Simulation summary

Calculations on monoclinic ScRe2O6 [#14] with DFT (r2SCAN) yield a bulk modulus of 250 GPa.
Calculations on tetragonal TbMgGa3 [#119] with DFT (r2SCAN) (remark: 4f moments left out) yield a net magnetization of 0.0 μB/atom.
Calculations on interstitial Ca in Sr2GeO4 [Pna21] with DFT (r2SCAN) yield a voltage for inserting one calcium atom of -0.42 V, a volume change on inserting one Ca atom of 27.1 Å^3 and a Δμ_tot of the cell upon incorporation of a single Ca atom of 0.00 μ_B.
With DFT (r2SCAN), we obtain for triclinic ordered Hf0.25Ti0.75O2 [#2] a net magnetization of 0.0 μB/atom.
Calculations on monoclinic As2P2S7 [#14] with r2SCAN+rVV10 yield an average volume per atom of 25 A^3/atom. In experiments on it, the volume is 25.00 Å³/atom (diffraction).
Calculations on HfTiW4 [F-43m] with DFT (PBEsol) yield a net magnetization of 0.0 μB/atom.
With DFT (r2SCAN), we obtain for the (001) surface of orthorhombic calcium magnesium silicide [#62] a specific surface energy of 0.9 J/m².
With DFT (r2SCAN), we obtain for tetragonal Ta4MoMn [#123] a shear modulus μ of 92 GPa and a modulus of elasticity in tension of 243 GPa.
With DFT (r2SCAN), we obtain for interstitial Be in Nb2C [Pnma] a binding energy of a single interstitial Be atom of -1.17 eV, a volume change on inserting one Be atom of 7.9 Å^3 and a Δμ_tot of the cell upon incorporation of a single Be atom of 0.00 μ_B.
With HSEsol, we obtain for Ge19Sb4I4 [P-43n] a net magnetization of 0.0 μB/atom.
Calculations on tetragonal ZrGeTe [#129] with DFT (PBEsol) yield a crystallographic density D_x of 7.66 g/cm3, an E_hull (compound itself excluded from the hull) of -79 meV per atom and a DOS at E_F of 0.22 per eV per atom. Measurements on it find a density of 7.51 g/cm³ (tetragonal, directly measured, not X-ray).
With the study of a defect (r2SCAN+rVV10, along one configuration coordinate), we obtain for phosphorus substituting for sulfur (PS) in cinnabar (mercury sulfide) [#154] a total Huang-Rhys (HR) factor of the defect centre of 35.3 and a width of the acceptor-related luminescence band at room temperature of 0.39 eV.
Calculations on monoclinic NaCaAlSi2O7 [#4] with DFT (r2SCAN) yield a formation energy per atom of -3.1 eV/atom.
Calculations on LiMgAlSe3 [P21] with DFT (r2SCAN) yield a net magnetization of 0.0 μB/atom.
With DFT (r2SCAN), we obtain for the (110) surface of tetragonal Ta5Sb4 [#87] (remark: on (110), next to Ta) a r²SCAN barrier height ΔE‡ for dissociating adsorbed H2 of 0.40 eV, a final-state energy for H2 dissociation onto adjacent sites (r2SCAN) of -0.03 eV and a r2SCAN transition-state energy for H2 dissociation of -0.02 eV.
With the study of adsorption in HSE06+D4 (starting from r2SCAN+rVV10's structures), we obtain for the (102) surface of tetragonal ordered In0.75Ga0.25Sb [#121] a HSE06-D4 adsorption energy of NH3 of -1.14 eV.
With DFT (r2SCAN), we obtain for hexagonal Ti4In3 [#176] a net magnetization of 0.0 μB/atom.
With DFT (r2SCAN), we obtain for the (100) surface of tetragonal K2CuTaO4 [#123] (remark: may be polar) a specific surface energy of 0.8 J/m².
Calculations on tetragonal beryllium perrhenate [#115] (without spin polarization) with DFT (r2SCAN) yield a formation energy per atom of -1.9 eV/atom.
With DFT (r2SCAN), we obtain for tetragonal Pd3Pt2 [#139] a net magnetization of 0.4 μB/atom.
With DFT (r2SCAN), we obtain for Mn as a dilute alloying solute in tetragonal ZnZr8N4 [#87] a solution energy of Mn of -0.08 eV, a Mn dissolution enthalpy under solute-saturated conditions of 0.06 eV and a volume change per Mn solute atom of 1.8 Å^3.
Calculations on InAlN2 [P3m1] with hybrid DFT (HSE06) yield a computed minimum direct band gap of 2.09 eV and a bandgap calculated with spin–orbit coupling (SOC) of 2.08 eV. Experimentally, Al0.5In0.5N (alloy, wurtzite, P63mc) has an optical gap of 2.56 eV (film, sputtered on sapphire, degenerate n-type 10^20-10^21 cm-3, Burstein-Moss shifted).
With DFT (r2SCAN), we obtain for paramelaconite (Cu4O3) a net magnetization of 0.0 μB/atom.
Calculations on orthorhombic La2Pt3Si [#26] with revTPSS yield a crystallographic density D_x of 11.96 g/cm3 and a DOS at E_F of 0.61 per eV per atom.